AlInN2 [R-3m], +1.5% uniaxial strain along [0001] by SCAN -> volume per atom 10.5 Å3/atom
orthorhombic MoReS$_{2}$Te$_{2}$ [Imm2], biaxial ε$_{∥}$ = -1%, (010) plane by r²SCAN -> volume per atom 21.9 Å3/atom
α-quartz SiO$_{2}$ [P3$_{2}$21], biaxial ε$_{∥}$ = -2.4%, (0001) plane by non-SCC DFTB (tight binding) -> volume per atom 11.7 Å3/atom; vs expt.: unstrained SiO2 (P3121): volume = 12.56 Å³/atom (diffraction)
L11 CoPt by GGA-PBEsol -> volume per atom 13.1 Å3/atom; vs expt.: CoPt (P4/mmm): volume = 13.34 Å³/atom (diffraction)
monoclinic ordered Ge$_{0.25}$Si$_{0.75}$O$_{2}$ [C2/m] by PET-MAD-S 1.6+D3(BJ) (machine-learned potential) -> volume per atom 8.1 Å3/atom
rhombohedral Pb$_{2}$ZrHfO$_{6}$ [R3m] by r²SCAN -> volume per atom 14.5 Å3/atom
rhombohedral NaGdS$_{2}$ [R$\bar{3}$m] by PET-OMat-S (machine-learned potential) -> volume per atom 23.5 Å3/atom; vs expt.: volume = 23.27 Å³/atom (diffraction)
rhombohedral Sc$_{2}$SrSnO$_{6}$ [R3] by MACE-MPA-0 (machine-learned potential) -> volume per atom 13.4 Å3/atom
antifluorite Mg$_{2}$Pb, biaxial ε$_{∥}$ = -1.5%, (001) plane by GGA-PBE -> volume per atom 27.1 Å3/atom; vs expt.: unstrained Mg2Pb (Fm-3m): volume = 26.38 Å³/atom (293 K, diffraction)
tetragonal Sn$_{5}$MgO$_{6}$ [P4mm] by rev-vdW-DF2 -> volume per atom 17.9 Å3/atom
rock-salt NbC [Fm$\bar{3}$m], biaxial ε$_{∥}$ = -0.8%, (001) plane by PET-OMat-S (machine-learned potential) -> volume per atom 11.3 Å3/atom; vs expt.: unstrained NbC (Fm-3m): volume = 11.16 Å³/atom (diffraction)
rhombohedral CaLa$_{2}$BiO$_{6}$ [R$\bar{3}$] by MACE-MPA-0 (machine-learned potential) -> volume per atom 16.9 Å3/atom
Ag by GGA-PBE -> volume per atom 17.8 Å3/atom; vs expt.: volume = 17.05 Å³/atom (293 K, diffraction)
orthorhombic GeSi$_{2}$O$_{6}$ [C222] by rigid-ion Morse (force field) -> volume per atom 14.9 Å3/atom
delta2-MoN, under uniaxial strain of +1.5% in the [0001] direction by SevenNet-l3i5 (machine-learned potential) -> volume per atom 10.2 Å3/atom; vs expt.: unstrained MoN (P63mc): volume = 10.01 Å³/atom (diffraction)
ScBN2 [P3m1], at 5 GPa by GGA-PBEsol -> volume per atom 9.7 Å3/atom